DFT results

| Compound | Symmetry | System | Method | Remark | Result | measured |
|---|---|---|---|---|---|---|
| LiNbO3-type zinc metatitanate | - | - | DFT (PBEsol) | - | computed band gap 2.84 eV | ZnTiO3 (R-3): band gap = 3.1 eV |
| aluminium monoxycarbide(11-20) surface | P-6m2 | 3.5 Å film | HSE06@PBE | - | computed band gap 3.14 eV | - |
| ordered W0.5Mo0.5Se2 | P-6m2 | - | DFT-LDA | - | computed widest gap near the Fermi level 0.843 eV; computed gap between filled and empty levels 0.843 eV | W0.5Mo0.5Se2 (monolayer, P63/mmc): optical gap = 1.57 eV (monolayer, 300 K, photoluminescence) |
| argentic fluoride | P2_1/c | sheet, 2 layers | PBE+D3(BJ) | - | ionization potential 7.07 eV | - |
| Cd2HgS2Te(11-20) surface | P3m1 | 4.3 Å film | DFT (PBE) | doubtful: it includes the strain energy of another functional's geometry | surface energy 0.15 J/m2 | - |
| B19 MoIr | Pmma | (110) surface, 5.9 Å film | DFT (PBE) | - | surface energy 3.10 J/m2 | - |
| ordered GeS0.5Se0.5 | P2_1/m | sheet, 2 layers | HSE06@PBE | - | computed band gap 1.58 eV | bulk GeS0.5Se0.5 (alloy, Pnma): band gap = 1.38 eV (polarised absorption and photoreflectance) |
| SnHfO3 | R-3 | sheet, 1 layer | DFT-LDA | doubtful | electron effective mass 2.27 m_e | - |